Simulation summary

With r²SCAN, we obtain for Re$_\text{Ge}$ (site 2 of 3) in IrGe$_{4}$ in #152 (site fraction 1/24) a density of states within about 0.4 eV of the Fermi energy of 0.301 states/eV per atom.
Calculations on As$_\text{S}$ (site 2 of 3) in Pb$_{7}$S$_{3}$Se$_{4}$ in #8 (site fraction 1/9) with HSE yield a computed widest band gap in the vicinity of the Fermi level of 0.610 eV and a computed HOMO-LUMO energy gap ΔE$_{HL}$ of 0.000 eV.
Calculations on the (110) surface of NiCu$_{3}$ in #123 (5.3-Å-thick slab) with r2SCAN+rVV10 yield a density of states within about 0.2 eV of the Fermi energy of 0.694 states/eV per atom.
With HSE06+D3(BJ), we obtain for neutral V$_\text{Zr}$ (site 1 of 2) in HfZrSe$_{2}$Te$_{2}$ in #156 (48-atom supercell, referenced to the pure elements) (remark: doubtful: it includes the strain energy of another functional's geometry) an E$_{form}$ of 5.78 eV.
With r²SCAN, we obtain for neutral V$_\text{Ga}$ (site 1 of 3) in Ba$_{4}$Ga$_{3}$Ge in #25 (32-atom simulation cell) a mean outward relaxation of the nearest neighbours around the defect of 0.147 Å and a largest host-atom relaxation distance of 0.164 Å.
Calculations on Cu3Au-type Ni$_{3}$In with r²SCAN yield a density of states within about 0.4 eV of the Fermi energy of 0.766 states/eV per atom, a spin polarisation in the vicinity of the Fermi level of -49.91 % and a largest local spin magnetic moment μ$_{spin}$ of 0.326 μB.
Calculations on Fe$_\text{Ru}$ in TaRuP in #62 (site fraction 1/8) with GGA-PBEsol yield a density of states within about 0.4 eV of the Fermi energy of 0.366 states/eV per atom.
Calculations on a neutral S vacancy (next to 1 Ni and 2 Ta) in a sheet of NiTa2S6 (27-atom cell) with AM05 yield a density of states within about 0.4 eV of the Fermi energy of 0.274 states/eV per atom.
With HSE, we obtain for Ti$_{3}$Ni$_{2}$ in #123 a computed E$_{gap}$ of 0.00 eV.
Calculations on Y$_\text{Ca}$ in BaCa in #166 (site fraction 1/16) with vdW-DF2 yield a density of states within about 0.4 eV of the Fermi energy of 1.598 states/eV per atom.
Calculations on Pd substituting for Ag in chalcopyrite AgGaS2 in I-42d (12.5% Pd) with r2SCAN+rVV10 yield a total magnetization of the cell of 1 μB and a largest local spin magnetic moment μ$_{spin}$ of 0.568 μB.
With r²SCAN, we obtain for the (110) surface of ZnTe (12.8-Å-thick slab) a computed E$_{gap}$ of 2.15 eV. Experimentally, bulk ZnTe (F-43m) has a band gap of 2.26 eV (298 K).
Calculations on the (110) surface of TaW$_{2}$Mo in #99 (6.7-Å-thick slab) with HSE12s (remark: doubtful: it includes the strain energy of another functional's geometry) yield an E$_{surf}$ of 3.65 J/m².
Calculations on AuSbS$_{2}$ in #2 with r2SCAN+SOC yield a directionally averaged hole effective mass (harmonic mean) of 0.498 m_0.
With HSE, we obtain for Mg$_\text{Li}$ (site 1 of 3) in Li$_{2}$PtO$_{3}$ in #12 (site fraction 1/12) a computed widest band gap in the vicinity of the Fermi level of 3.139 eV and a computed HOMO-LUMO energy gap ΔE$_{HL}$ of 0.000 eV. Experiment gives undoped Li2PtO3 (C2/m) a band gap of 2.3 eV (UV-visible reflectance).
With r2SCAN+SOC, we obtain for the (110) surface of Rb$_{2}$PdF$_{3}$Cl in #38 (3.5-Å-thick slab) a computed E$_{gap}$ of 2.41 eV.
Calculations on Cr$_\text{Fe}$ in FeCo$_{2}$NiB$_{4}$ in #6 (site fraction 1/4) with r²SCAN yield a density of states within about 0.4 eV of the Fermi energy of 0.415 states/eV per atom.
Calculations on the (100) surface of Y2Sc2Ge2N in I4/mmm (8.5 Å film) with HSE (remark: doubtful: it includes the strain energy of another functional's geometry) yield an E$_{surf}$ of 1.46 J/m².
With HSE, we obtain for the (100) surface of NaAlI$_{4}$ in #82 (17.8-Å-thick slab) an EA of 2.38 eV.
With r²SCAN, we obtain for the (10$\bar{1}$0) surface of BaAu$_{5}$ in #191 (12.0-Å-thick slab) (remark: doubtful) a density of states within about 0.2 eV of the Fermi energy of 0.373 states/eV per atom.
With HSE03, we obtain for AgZn$_{7}$Ga$_{4}$ in #164 a density of states within about 0.4 eV of the Fermi energy of 0.279 states/eV per atom.
Calculations on Ga$_{2}$TeS in #12 with PBEsol+D3(BJ) yield a computed lowest direct band-gap energy E$_{dir}$ of 0.641 eV.
With GGA-PBEsol, we obtain for a thin (100)-oriented layer of Au$_{2}$InSn (~8 Å slab cut parallel to {11-20} of the hexagonal parent structure, with Bi occupying the outermost In sites) a density of states within about 0.2 eV of the Fermi energy of 0.395 states/eV per atom.
Calculations on BaSrCd$_{2}$Cr$_{4}$O$_{16}$ in #115 with PET-MAD-S 1.6 (machine-learned potential) yield an average volume per atom of 14.8 Å3/atom.